DFT results

| Crystal | Symmetry | System | Theory | Cell volume per atom [Å³/atom] | experimental value |
|---|---|---|---|---|---|
| CClF3 | Cmc2_1, orthorhombic | at 1 GPa | rVV10 | 14 | - |
| BiCu6SbSe8 | Amm2, orthorhombic | +1.2% biaxial strain in the (001) plane | r²SCAN | 23 | - |
| MgV2O5 | Cmcm | - | r²SCAN | 13 | - |
| ZnTe | P6_3mc, hexagonal | started as P63mc (form 1) | PBEsol+D3 | 27 | ZnTe (F-43m): volume 28.22 Å³/atom (diffraction) |
| LaLi3As2 | P-3m1, trigonal | - | r2SCAN+D3(BJ) | 19 | - |
| WNb2Si3C6 | P3m1, trigonal | - | PET-OMat-S (machine-learned potential) | 12 | - |
| AuPd5C2 | C2, monoclinic | - | r2SCAN+rVV10 | 13 | - |
| SnTl2F2Cl4 | C2/m, monoclinic | -2% biaxial strain in the (001) plane | rev-vdW-DF2 | 24 | - |